As measured, Zn0.75Mg0.25S (alloy, P63mc) has a band gap of 3.95 eV (film, 300 K, optical transmission). When tetragonal MgZn3S4 (I-42m) is calculated with HSE06@PBE, the theoretical energy gap is 3.62 eV.